Computed values

Task: estimate the PBEsol result for barium dititanate in C2, no. 5.
Answer: smallest first-neighbour distance of titanium 1.724 Å and d_max from Ti to its first coordination shell 2.154 Å

Task: estimate the PET-OMat-S (machine-learned potential) result for Cu2MnGaTe4 in I-4, no. 82 (+1.6% biaxial strain in the (001) plane).
Answer: volume per atom 28.2 Å3/atom

Q: What does HSE06 give for Al3InAs4 in P-43m?
A: The calculated minimum direct band gap is 1.948 eV.

In the lab, WTe2 (Pmn21) shows a band gap of 0.07 eV (nanostructure, 1 layer, micro-focus laser ARPES at 30-40 K).
Task: estimate the GW (G₀W₀@PBE) result for 2H-WTe2 in P63/mmc.
Answer: calculated E_gap 1.10 eV

Q: What does r2SCAN give for TaMo7 in C2/m, no. 12?
A: The a is 5.503 Å, the unit-cell edge length b is 8.964 Å, the c-axis length is 5.489 Å, the calculated density is 11.10 g/cm^3, the average nearest-neighbor distance is 2.732 Å and the lattice angle β of the conventional cell is 109.5 degrees.

Task: estimate the GFN1-xTB (tight binding) result for GeSi15 in Amm2, no. 38 (+1.5% biaxial strain in the (010) plane, other dimensions held).
Answer: electron effective mass 0.36 m_e

Q: What does vdW-DF-cx give for NiCu2Al in R-3m, no. 166?
A: The electronic DOS in a window of about ±0.2 eV centered on the Fermi energy is 0.604 states/eV per atom and the average Fermi velocity is 4.390 10⁵ m/s.

Q: What does PBE give for In3GaNAs3 in R3m?
A: The electronic DOS in a window of about ±0.2 eV centered on the Fermi energy is 0.139 states/eV per atom.

Q: What does PBE give for AgInSn2 in C2/m, no. 12?
A: The E_f is 0.06 eV atom⁻¹.

Task: estimate the r2SCAN+rVV10 result for PbAs2O6 in P-31m.
Answer: Voigt–Reuss–Hill shear modulus 63.72 GPa, Hill-averaged Young's modulus 165.3 GPa, stiffness matrix element C11 297.4 GPa, stiffness matrix element C12 122.0 GPa and stiffness matrix element C13 74.33 GPa

Q: What does revPBE+D3(BJ) give for Ga4TeSe3 in P3m1?
A: The calculated minimum direct band gap is 0.498 eV.

Task: estimate the MACE-MPA-0 (machine-learned potential) result for TlInSb2 in P4/mmm.
Answer: volume per atom 30.2 Å3/atom